potassium nitrate (R32) by r²SCAN (remark: without LO-TO splitting) -> ω_max(Γ) 1398 cm^-1
cubic lanthanum dihydride by GGA-PBEsol -> intrinsic resistivity at 300 K 15.9 uOhm cm; vs experiment: resistivity 30 μΩ cm (295 K)
ZrRh2Cu (P4/mmm) by PET-OMat-S (machine-learned potential) -> elastic tensor component C44 92.06 GPa, isotropic Poisson ratio (VRH) 0.316, polycrystalline longitudinal elastic wave velocity vl 5.259 km/s, isotropic aggregate VS 2.727 km/s, θD from elastic constants 368.0 K
KTlS (P3m1) by PBEsol+D3(BJ) -> elastic tensor component C13 18.99 GPa, elastic tensor component C33 35.33 GPa, elastic tensor component C44 14.55 GPa, isotropic Poisson ratio (VRH) 0.308, polycrystalline longitudinal elastic wave velocity vl 2.704 km/s, isotropic aggregate VS 1.423 km/s
Y2RuCo3 (R-3m) by GGA-PBEsol -> bulk modulus B0 140 GPa
SrMn2Bi2 (P-3m1) by r2SCAN+SOC (remark: not the ground state) -> magnetic moment per atom 1.97 μB per atom
Hf4SnC2As (P-6m2) by MACE-MPA-0 (machine-learned potential) -> bulk modulus B0 161 GPa
In2SbGaAlAs5 (Cm), uniaxially strained by +4.5% along [001], zero transverse strain by SevenNet-0 (machine-learned potential) -> wavenumber of the lowest-lying optical phonon at the Brillouin zone centre (negative if imaginary) 34.69 cm^-1
Sc3C (R-3m) by GGA-PBEsol -> ρ_calc 3.196 g/cc, average nearest-neighbor distance ⟨dNN⟩ 2.507 Å, lattice constant a 3.275 Å, length of lattice vector c 24.64 Å, average distance from the Sc site to its first coordination shell 2.992 Å
AsPO2F6 (P-1) by PET-OMAD-S+D3(BJ) (machine-learned potential) -> V/N 13.5 Å^3/atom
HfZrHg2 (P4mm) by WC -> DOS within ~0.2 eV of EF 0.908 states/eV per atom, mean Fermi velocity ⟨vF⟩ 3.618 10⁵ m/s
Sr2SeH2 (I4/mmm), in the unit cell of Sr2TeH2 by GGA-PBEsol -> wavenumber of the lowest-lying optical phonon at the Brillouin zone centre (negative if imaginary) 62.04 cm^-1, one-third of the trace of the high-frequency dielectric tensor 5.173, directionally averaged long-wavelength refractive index 2.275, ne − no 0.010
HgZn3Se3Te (P3m1) by HSE (remark: doubtful: the gap is so narrow that the bands may be inverted) -> effective mass of electrons 0.08 m0
Sr4AsBiO (I4mm) by MACE-MPA-0+D3(BJ) (machine-learned potential) -> elastic tensor component C44 21.45 GPa, isotropic Poisson ratio (VRH) 0.251, polycrystalline longitudinal elastic wave velocity vl 3.840 km/s, isotropic aggregate VS 2.214 km/s, θD from elastic constants 238.1 K
WCu5 (R32) by HSE -> formation energy from the elements 0.45 eV/atom
VRuNi2 (P4/mmm) by SOGGA -> θD from elastic constants 545.4 K